DFT results

Q: What does PET-OMat-S (machine-learned potential) give for AlSc3 (I4/mmm)?
A: The ΔHf is -0.20 eV/atom.

Task: estimate the r2SCAN+D3(BJ) result for Sb2Te (P4/nmm).
Answer: ΔHf 0.19 eV/atom

Q: What does rev-vdW-DF2 give for Ta3MoSi2C2 (P3m1) (remark: doubtful: it includes the strain energy of another functional's geometry)?
A: The ΔHf is -0.50 eV/atom.

Task: estimate the vdW-DF3-opt1 result for ZnPtNb (P-6m2).
Answer: ΔHf -0.51 eV/atom

Q: What does r2SCAN+D3(BJ)-ATM give for CdZn3O2Se2 (C2) (remark: doubtful: it includes the strain energy of another functional's geometry)?
A: The ΔHf is -1.09 eV/atom.

Q: What does TM give for GaSrB2O6 (R-3) (remark: doubtful: it includes the strain energy of another functional's geometry)?
A: The ΔHf is -2.29 eV/atom.

Q: What does r²SCAN give for Al4CdPdY2 (Amm2)?
A: The ΔHf is -0.59 eV/atom.

Task: estimate the r²SCAN result for V2PbO6 (C222).
Answer: ΔHf -2.30 eV/atom
When V2PbO6 (Pnma) is measured, the formation enthalpy is -1842 kJ/mol (room-temperature solution calorimetry).

Q: What does LDA give for CuHg2AlSe3S (Cm) (remark: doubtful: it includes the strain energy of another functional's geometry)?
A: The ΔHf is -0.44 eV/atom.

Q: What does r²SCAN give for ScSb3Ga4O12 (P2)?
A: The ΔHf is -1.97 eV/atom.

Task: estimate the WC result for Ge3S2Te (P-3m1) (remark: doubtful: it includes the strain energy of another functional's geometry).
Answer: ΔHf -0.23 eV/atom

Task: estimate the BEEF-vdW result for CdPdYGe2 (I-4m2).
Answer: ΔHf -0.48 eV/atom

Task: estimate the AM05 result for Pt3Ir3Nb2 (Fmmm).
Answer: ΔHf -0.56 eV/atom

Task: estimate the LDA result for Ca3SiO (Imma).
Answer: ΔHf -1.80 eV/atom

Q: What does mBEEF give for SnSi5C2 (Amm2)?
A: The ΔHf is 0.40 eV/atom.

Task: estimate the MACE-MPA-0 (machine-learned potential) result for CuRh2W (I4/mmm).
Answer: ΔHf -0.15 eV/atom

Task: estimate the GGA-PBEsol result for PdGeSi (I4mm).
Answer: ΔHf -0.12 eV/atom

Task: estimate the HSE result for Sb5AlN3P3 (P3m1).
Answer: ΔHf 0.32 eV/atom

Task: estimate the LDA result for NiRu2Y3 (P4/mmm) (remark: doubtful: it includes the strain energy of another functional's geometry).
Answer: ΔHf -0.31 eV/atom

Task: estimate the BEEF-vdW result for AgAuTi4 (P4/mmm).
Answer: ΔHf -0.16 eV/atom

Q: What does GGA-PBEsol give for Ga2BAlN3Sb (Pm)?
A: The ΔHf is -0.34 eV/atom.

Q: What does GGA-PBEsol give for Ir3YB2 (P6/mmm)?
A: The ΔHf is -0.70 eV/atom.

Q: What does r²SCAN give for OsTeSe (Pmn21) (remark: doubtful: two programs disagree under PBEsol)?
A: The ΔHf is -0.19 eV/atom.

Q: What does SCAN+rVV10 give for AlTlBa2O5 (Imma) (remark: doubtful: it includes the strain energy of another functional's geometry)?
A: The ΔHf is -2.60 eV/atom.

Q: What does LDA give for Sn3Si2 (R-3m)?
A: The ΔHf is 0.12 eV/atom.

Task: estimate the HSE result for Si3As4 (Fd-3m) (remark: doubtful: it includes the strain energy of another functional's geometry).
Answer: ΔHf 0.15 eV/atom

Task: estimate the SevenNet-0 (machine-learned potential) result for Zr2CaSrO6 (Pmc2_1).
Answer: ΔHf -3.27 eV/atom

Task: estimate the MACE-MPA-0 (machine-learned potential) result for BiCaBaSbO6 (R3).
Answer: ΔHf -2.18 eV/atom

Q: What does HSE give for wurtzite GaAs (remark: doubtful: it includes the strain energy of another functional's geometry)?
A: The ΔHf is -0.45 eV/atom.
Experiment gives GaAs (zincblende, F-43m) a formation enthalpy of -74.1 kJ/mol, or -0.384 eV/atom (298.15 K).

Q: What does r2SCAN+rVV10 give for Ir3Re (P6_3/mmc) (remark: doubtful: it includes the strain energy of another functional's geometry)?
A: The ΔHf is -0.14 eV/atom.

Q: What does GGA-PBEsol give for RhGe2 (Pnnm)?
A: The ΔHf is -0.35 eV/atom.

Task: estimate the rVV10 result for Mo2WHfS8 (C2).
Answer: ΔHf -1.00 eV/atom